GeSi7 [Pm, #6] was studied in GFN1-xTB (tight binding), where its volume equals 22 Å³ per atom. Al3BP2As2 [Pmm2] was studied in DFT (LDA) (remark: doubtful: it includes the strain energy of another functional's geometry), where its formation energy equals -0.3 eV per atom. Within DFT-PBEsol, SnLa2TiO6 [R-3, #148] (remark: doubtful: it includes the strain energy of another functional's geometry) is found to have a formation energy of -2.8 eV per atom. Within DFT-PBEsol, an ultrathin sheet of HgZnBr4 is found to have an ionization energy of 6.7 eV. Within rev-vdW-DF2, BaSnO2 [P4mm] (on the lattice of PbSnO2) is found to have a mean distance to the nearest neighbour of 2.256 Å and a mean distance from the Ba site to its 4 nearest neighbours of 2.557 Å. MgS [P6_3mc, #186] (at 1.5 GPa) was studied in DFT-PBEsol (remark: without LO-TO splitting), where its highest zone-center phonon equals 427 cm⁻¹. Experimentally, MgS (Fm-3m) at ambient pressure has a highest zone-centre phonon of 240 cm⁻¹ (infrared spectroscopy). ScInN2 [R-3m] (-1.5% uniaxial strain along [0001]) was studied in revPBE (remark: doubtful: it includes the strain energy of another functional's geometry), where its energy relative to the unstrained cell equals 8.984 meV/atom. Within DFT (LDA), ScIn2AlO6 [Cm, #8] (-2% biaxial strain in the (010) plane) is found to have a mean in-plane stress, positive in tension of -7.030 GPa. Within PBE+U, Ba5Ni2CrO10 [I4/mmm, #139] is found to have a formation energy of -2.2 eV per atom. La3Ti2RuO9 [P4/mmm] (at 16 GPa) was studied in DFT-PBE, where its volume equals 12 Å³ per atom. Within DFT-PBEsol, Y2CuS4 [I4/mmm, #139] (on the lattice of Ce2CuS4) is found to have a mean distance to the nearest neighbour of 2.466 Å and a mean distance from the Y site to its 9 nearest neighbours of 3.018 Å. Within WC, SnGe2Si3N8 [C2, #5] (-1% biaxial strain in the (001) plane) (remark: doubtful) is found to have a hole mass (harmonic mean over directions) of 1.276 m_e. monoclinic GaAlO3 (-3% biaxial strain in the (001) plane, other dimensions held) was studied in DFT-PBEsol, where its hole mass (harmonic mean over directions) equals 2.352 m_e, its energy relative to the unstrained cell equals 26.25 meV/atom and its mean in-plane stress, positive in tension equals -14.04 GPa. CuAu-type NaBi (at 0.5 GPa) was studied in DFT-PBE, where its density of states within about 0.2 eV of the Fermi level equals 0.352 states/eV per atom and its mean Fermi velocity equals 10.79 10⁵ m/s. Ge4Si5C3 [P3m1] (at 2 GPa) was studied in DFT (LDA) (remark: doubtful), where its density of states within about 0.4 eV of the Fermi level equals 0.127 states/eV per atom. Ba2AlTaO6 [P4/mmm] was studied in DFT-r2SCAN, where its formation energy equals -3.3 eV per atom.